First-principles data

| formula | space group | case | method | remark | result | experiment |
|---|---|---|---|---|---|---|
| CSi3O8 | P3m1 | - | MACE-MPA-0 (machine-learned potential) | - | lowest zone-center optical phonon frequency (negative if imaginary) -202.5 cm^-1 | - |
| Al6As | R-3m | - | PET-OMAD-S (machine-learned potential) | - | formation energy per atom 0.21 eV/atom | - |
| SnSi5C6 | P3m1 | at 1.5 GPa | DFT-PBE | - | V/N 11.5 Å³ per atom | - |
| WNb3Si4 | Pm | - | DFT-r2SCAN | - | DOS within ~0.2 eV of EF 0.536 states/eV per atom | - |
| Ge3Si13 | Cm | +1% uniaxial strain along [100] | GFN1-xTB (tight binding) | - | V/N 22.5 Å³ per atom | - |
| Ba3Mn4Pt4 | Cmcm | - | DFT-PBE | - | maximum atom-resolved spin moment 3.740 μ_B | - |
| Hg2Zn2SeSTe2 | P3m1 | -1.5% strain applied along the [0001] axis | CHGNet 0.3.0 (machine-learned potential) | - | total energy per atom referenced to zero strain 0.670 meV atom⁻¹; uniaxial stress (+ tensile, − compressive) -0.504 GPa | - |
| gallium telluride | - | 2D form | DFT-PBEsol | - | electron affinity 3.82 eV | - |
| Ga2Al2P3As | Amm2 | under +3.6% shear between [001] and [010] | GW (G0W0 from PBE) | - | calculated bandgap 1.85 eV | - |
| InAlPSb | R3m | - | HSE06@PBE | - | calculated bandgap 0.73 eV | - |
| W3VS7Se | P3m1 | - | PBE+D3(BJ) | - | net magnetization 0.06 μ_B/atom | - |
| Mn2CoNi | P2/m | - | DFT-PBEsol | - | V/N 10.2 Å³ per atom | - |
| willemite-II Si3N4 | I-43d | - | DFT-PBEsol | - | static relative permittivity 9.5 | Si3N4 (amorphous): static permittivity 7.2 (298 K) |
| titanium dioxide | Fd-3m | - | DFT-r2SCAN | - | V/N 24.3 Å³ per atom | TiO2 (P42/mnm): volume 10.41 Å³/atom (diffraction) |
| FeBiCl | Pmn21 | - | DFT-PBEsol | - | cell parameter a 3.448 Å; lattice parameter b 6.653 Å; lattice parameter c 5.595 Å; D_calc 7.771 g/cm^3; mean nearest-neighbour (NN) spacing 2.473 Å | - |
| TiW2 | Cmmm | (001) in-plane biaxial strain of +0.75% | EAM (force field) | - | total energy per atom referenced to zero strain 2.436 meV atom⁻¹; average in-plane stress (tensile positive) 3.121 GPa | - |
| tetragonal pentamolybdenum trisilicide | I4/mcm | - | DFT-PBE | - | DOS within ~0.4 eV of EF 0.656 states/eV per atom | - |
| Cd2PI | R3m | (0001) in-plane biaxial strain of -1.5% | DFT-PBEsol | - | lowest zone-center optical phonon frequency (negative if imaginary) 33.29 cm^-1 | - |
| In4P2NSb | R3m | +1% biaxial strain in the (0001) plane | DFT-PBEsol | - | V/N 25.1 Å³ per atom | - |
| CoWP | Pnma | at 12 GPa | DFT (LDA) | - | DOS within ~0.4 eV of EF 0.585 states/eV per atom | - |
| gold | - | - | DFT-PBE | - | DOS within ~0.2 eV of EF 0.292 states/eV per atom; Fermi velocity averaged over the Fermi surface 13.30 10⁵ m/s; Hill-averaged shear modulus GH 19.89 GPa; Hill-averaged Young's modulus 56.97 GPa; elastic tensor component C11 155.4 GPa; elastic tensor component C12 132.4 GPa | shear modulus 28.5 GPa (polycrystal, hard-drawn), Young's modulus 82.7 GPa (298 K), C11 191 GPa (cubic, single crystal, 298 K, adiabatic), C12 157 GPa (fcc) |
| rock salt scandium nitride | - | +2.4% strain applied along the [110] axis | DFT-PBE | without LO-TO splitting | highest optical phonon frequency at Γ 307 cm^-1 | ScN (Fm-3m): highest zone-centre phonon 340.7 cm⁻¹ (film, spectroscopic ellipsometry) |
| Ba3Zr2HfO9 | P-3m1 | - | SevenNet-l3i5 (machine-learned potential) | - | formation energy per atom -3.28 eV/atom | - |
| WMoGeSi3 | Cm | (001) in-plane biaxial strain of +3% | revPBE | - | calculated bandgap 0.00 eV | - |
| ScBN2 | C2/m | - | mBJ | doubtful | average electron effective mass 0.91 m_0 | - |
| CuScCl2Br2 | Cm | - | PBE+D3(BJ) | doubtful | hole effective mass (harmonic mean over directions) 2.190 m_0 | - |
| Mo3MnN4 | P2/m | - | LAK | doubtful | net magnetization 0.34 μ_B/atom | - |
| MoSSe | P-6m2 | +0.5% strain applied along the [0001] axis | PBE0@PBE | - | calculated bandgap 1.89 eV | MoSSe (Janus 1H monolayer, P3m1): optical gap 1.75 eV (monolayer, 77 K, photoluminescence) |
| TiMo3Al2C2 | P3m1 | - | MACE-MPA-0 (machine-learned potential) | - | K0 190 GPa | - |
| zinc oxide | - | 2D form | DFT-r2SCAN | - | calculated bandgap 1.40 eV | - |
| Ti2W3CN4 | P3m1 | (0001) in-plane biaxial strain of -1% | DFT-PBEsol | - | DOS within ~0.2 eV of EF 0.384 states/eV per atom; total energy per atom referenced to zero strain 5.274 meV atom⁻¹; average in-plane stress (tensile positive) -8.358 GPa | - |
| In2Ga3AlN6 | Cm | -1.5% biaxial strain in the (100) plane | BLYP | doubtful | hole effective mass (harmonic mean over directions) 0.410 m_0 | - |